Computed values

When TaW3CN3 in Pmm2, no. 25 is calculated with PET-OMat-S (machine-learned potential), the lowest optical phonon frequency at Γ (imaginary shown as negative) is 94.01 cm⁻¹. When Ni3InSn2 in P6/mmm is calculated with PET-OMat-S (machine-learned potential) (remark: without LO-TO splitting), the maximum zone-center phonon frequency (no LO-TO splitting) is 244 cm⁻¹. When Al3NPAs in Imm2, no. 44 (ε_[010] = -0.5%, uniaxial) is calculated with WC, the calculated smallest valence-to-conduction band gap at the same k-point is 0.404 eV. When SbGaF6 in R-3, no. 148 is calculated with r²SCAN (remark: without LO-TO splitting), the maximum zone-center phonon frequency (no LO-TO splitting) is 577 cm⁻¹. When Ca2AuSn in P4/mmm, no. 123 is calculated with r²SCAN (remark: doubtful), the average Fermi velocity is 7.372 10⁵ m/s. We ran GGA-PBEsol on ScIn6GaN8 in P3m1, no. 156 and found that its Voigt–Reuss–Hill shear modulus is 54.97 GPa, its modulus of elasticity (Hill average) is 146.0 GPa, its elastic modulus C11 is 221.4 GPa, its elastic modulus C12 is 109.5 GPa and its elastic modulus C13 is 95.17 GPa. We ran HSE06+D3(BJ) on beta-V2O5 (uniaxial strain ∥ [100]: +2.4%, transverse dimensions constant) and found that its calculated electronic band gap is 3.07 eV. Measurements on unstrained V2O5 (Pmmn) find a band gap of 2.23 eV. We ran HSE on PbTiO3 in P21/m, no. 11 (biaxially strained by -3% in the (100) plane) and found that its volume is 15.0 Å3/atom. As measured, unstrained PbTiO3 (P4mm) has a volume of 12.67 Å³/atom (158 K, diffraction). We ran GGA-PBEsol on MgCdHgSe3 in P3m1, no. 156 and found that its lowest optical phonon frequency at Γ (imaginary shown as negative) is 23.15 cm⁻¹, its κ_l,avg (300 K) is 1.888 W m⁻¹ K⁻¹, its lattice thermal conductivity κ_⊥ (normal to c) at 300 K is 2.240 W m⁻¹ K⁻¹, its phonon thermal conductivity along the c-axis at 300 K is 1.182 W m⁻¹ K⁻¹ and its mean κ_lat of the monoisotopic crystal at T = 300 K is 1.915 W m⁻¹ K⁻¹. We ran optPBE-vdW on Ti4RuAg in P4/mmm and found that its formation energy from the elements is -0.29 eV/atom. We ran GGA-PBEsol on Mg3ZnZr4Bi4 in I4mm, no. 107 and found that its volume is 23.5 Å3/atom. We ran r²SCAN on Ta4NiCo in I422, no. 97 (uniaxial strain ∥ [001]: +1.5%, transverse dimensions constant) and found that its calculated electronic band gap is 0.00 eV. When GaAlBP3 in P3m1, no. 156 (at 8 GPa) is calculated with r²SCAN (remark: without LO-TO splitting), the maximum zone-center phonon frequency (no LO-TO splitting) is 749 cm⁻¹. When ZrSn2S2Se4 in P3m1, no. 156 (ε_[0001] = +1.2%, uniaxial) is calculated with rVV10 (remark: without LO-TO splitting), the maximum zone-center phonon frequency (no LO-TO splitting) is 296 cm⁻¹. We ran rev-vdW-DF2 on 4H-SnS2 in P63mc (+3.38% shear strain between [1-100] and [0001]) and found that its calculated smallest valence-to-conduction band gap at the same k-point is 1.296 eV. Measurements on unstrained SnS2 (CdI2 type, P-3m1) find a smallest direct gap of 2.88 eV (single crystal, forbidden direct transitions, optical absorption). We ran HISS on alpha-AuTi3 in Pm-3m and found that its calculated electronic band gap is 0.00 eV. Experimentally, AuTi3 (A15, Pm-3n) has a band gap of 0 eV (a metal, no gap). We ran vdW-DF-C09 on YSc4InN6 in P-3m1, no. 164 (remark: doubtful: it includes the strain energy of another functional's geometry) and found that its formation energy from the elements is -1.97 eV/atom. We ran r²SCAN on CaSc2SnO6 in R3 and found that its static ε_r is 14.6. We ran GGA-PBEsol on Na2SbO3F in I4mm, no. 107 and found that its lowest optical phonon frequency at Γ (imaginary shown as negative) is 54.75 cm⁻¹, its average high-frequency dielectric constant is 3.118, its long-wavelength index of refraction (isotropic average) is 1.766 and its double refraction (n_e − n_o) is -0.162. When Mg3Y in Pm-3m, no. 221 is calculated with rMS-RPBEl, the volume is 26.1 Å3/atom. When SrRh2B2N in I4/mmm, no. 139 is calculated with HSE, the calculated electronic band gap is 0.00 eV. We ran GGA-PBEsol on TiPd7 in Fm-3m, no. 225 (biaxially strained by -1.5% in the (001) plane) and found that its N(E) within ~0.2 eV of E_F is 1.079 states/eV per atom, its E(ε) − E(0) is 3.956 meV atom⁻¹ and its mean in-plane normal stress in the tension-positive convention is -3.178 GPa. We ran HSE on Hf2ZrIr6Pt3 in C2/m (+1.5% biaxial strain in the (001) plane) and found that its volume is 15.7 Å3/atom. When SrPbZn2O2S2 in P3m1, no. 156 is calculated with mBEEF (remark: doubtful: it includes the strain energy of another functional's geometry), the formation energy from the elements is -1.52 eV/atom.